DFT results

Task: estimate the HSE06@PBE result for the (100) face of Al2InSb3 in Imm2 (8.9 Å film).
Answer: theoretical direct gap E_g,dir 1.548 eV

Q: What does HSE06@PBE give for the (11-20) face of AlAsGaSb in P3m1 (8.4 Å film)?
A: The theoretical direct gap E_g,dir is 2.019 eV.

Q: What does HSE06 give for a 2D sheet of Ge4H?
A: The theoretical direct gap E_g,dir is 0.938 eV.

Q: What does MS2 give for a 2D sheet of PtS4Sn in C2/m (3 layers)?
A: The theoretical direct gap E_g,dir is 1.434 eV.

Task: estimate the HSE06@PBE result for the (100) face of α-PbO2-type germanium(IV) oxide in Pbcn (6.5 Å film).
Answer: theoretical direct gap E_g,dir 3.743 eV
In experiments on bulk GeO2 (rutile, P42/mnm), the band gap is 4.68 eV (10 K, optical absorption).

Q: What does HSE06@PBE give for the (11-20) face of Cs2FH in R-3m (6.5 Å film)?
A: The theoretical direct gap E_g,dir is 3.139 eV.

Task: estimate the HSE06@PBE result for a sheet of δ-GaSe in P63mc (1 layer).
Answer: theoretical direct gap E_g,dir 2.998 eV
Experimentally, GaSe (P63mc) has a band gap of 2.3 eV (film, 3 layers, 77 K, scanning tunnelling spectroscopy).

Task: estimate the HSEsol result for the (100) surface of SnGeSi in C2/m (12.4 Å film, hydrogen-capped).
Answer: theoretical direct gap E_g,dir 1.303 eV

Q: What does HSEsol give for the (010) surface of Sc4AlInN6 in C2/m (9.4 Å film)?
A: The theoretical direct gap E_g,dir is 1.982 eV.

Q: What does PBE0@PBE give for a sheet of MgPb3I8 in P2/m (2 layers)?
A: The theoretical direct gap E_g,dir is 3.954 eV.

Task: estimate the HSE06@PBE result for a thin film exposing the (100) face of CdGeSrTe4 (about 13 Å thick (on the ordered crystal's own axes)).
Answer: theoretical direct gap E_g,dir 1.113 eV

Task: estimate the HSE06@PBE result for the (110) face of aluminium antimonide in F-43m (13.2 Å film).
Answer: theoretical direct gap E_g,dir 1.867 eV
In experiments on bulk AlSb (zincblende, F-43m), the smallest direct gap is 2.22 eV (298 K, electroreflectance).